First-principles data

formula; symmetry; case; expt.; method; remark; theoretical band gap [eV]
tetragonal GaNb8; I4/mmm; -; -; r2SCAN+SOC; -; 0.00
hexagonal BaS; P63mc; -; BaS (rock salt, Fm-3m): band gap 3.8 eV (indirect); DD-RSH-CAM; -; 4.38
C16H2Br2F10N4; P-1; at 2 GPa; -; HSE06+D3; -; 2.72
CdTiTeO6; P312; -; -; HSE; -; 3.72
NbW3S7Te; P3m1; -; -; HSE06+D3(BJ); -; 0.00
monoclinic C5H8Cl8Ta2O5; P21/c; -; -; DD-r2SCANH; -; 5.60
KNiRhCl6; P-31c; -; -; LDA; -; 1.01
Ca4N2Se; Cmcm; -; -; mTASK; -; 2.64
rhombohedral Cl6CsI; R-3; -; -; DD-r2SCANH; -; 4.35
monoclinic As3B2In2P; Cm; (010) in-plane biaxial strain of +1.5%; -; HSE03; -; 0.26
trigonal AlIn3N6Sc2; P3m1; (0001) in-plane biaxial strain of +1.2%; -; DD-r2SCANH; -; 2.24
Ca2Pd3AgGa4; P-4m2; +1% biaxial strain in the (001) plane; -; GGA-PBEsol; -; 0.00
trigonal CMo2N3Ta2; P3m1; -; -; SCAN; -; 0.00
6H-CSi; P63mc; shear strain of +3.6% between the [11-20] and [1-100] directions; unstrained CSi (6-layer polytype, P63mc): band gap 3.02 eV (an indirect gap, less the exciton's binding energy, at 4.2 K, by photoluminescence); HSE; -; 2.60
Sr2CaRuO6; I4/m; -; -; HSE; doubtful; 0.62
hexagonal AsU; P63/mmc; starting from the wurtzite structure; AsU (Fm-3m): band gap 0 eV (a metal, no gap); HSE; -; 0.00
monoclinic CaO3Se; P21/c; +1.5% equibiaxial strain in (010), other strain components zero; -; HSE; -; 5.77
monoclinic C2O4Sn; C2/c; -; -; GLLB-SC; -; 3.88
PbMn2STe2; Imm2; -; -; evGW0@r2SCAN; not the ground state; 1.32
tetragonal Mo8Sn; I4/mmm; -; -; r²SCAN; -; 0.00
AgBiBr6Cs2 double perovskite; -; +2.4% equibiaxial strain in (001), other strain components zero; unstrained AgBiBr6Cs2 (cubic double perovskite, Fm-3m): band gap 2.22 eV (powder, UV-Vis absorption); SCAN; -; 1.43
triclinic Br14C20N4; P-1; at a pressure of 3 GPa; -; HSE06+D3; -; 1.89
cubic F2Zn; Fm-3m; -; F2Zn (P42/mnm): band gap 7.0 eV; HSE; -; 5.82
trigonal Cs2H6MnNa; P-3m1; (0001) in-plane biaxial strain of -1.5%; -; HSE; doubtful: the k-points may have missed a band edge, or a crossing of bands; 2.66